Simulation summary

Formula & Symmetry & Case & Theory & net magnetic moment μ [μB per atom] & experimental value \\
\hline
Fe3Co2Ni3 & P-4m2 & - & DFT (PBEsol) & 1.58 & - \\
CoPd & P-6m2, No. 187 & - & LAK & 1.09 & CoPd (Fm-3m): saturation moment per atom 1.16 μB (extrapolated to 0 K and infinite field, magnetic induction) \\
CuNiRh & I4mm, No. 107 & +2% biaxial strain in the (001) plane, other dimensions held & DFT (PBE) & 0.48 & - \\
Ce2CoO6Zr & Fm-3m, No. 225 & - & DFT (PBE) & 0.30 & - \\
CoGe & Pm-3m & - & WC & 0.35 & - \\
AlCu2Fe2In & P-6m2, No. 187 & - & revPBE & 0.78 & - \\
L10 NiFe & P4/mmm & -0.8% uniaxial strain along [001] & DFT (PBE) & 1.64 & unstrained NiFe (alloy, Fm-3m): saturation moment per atom 1.64 μB (magnetic induction) \\
Al2Co4NbTi & P4/mmm, No. 123 & - & AM05 & 0.36 & - \\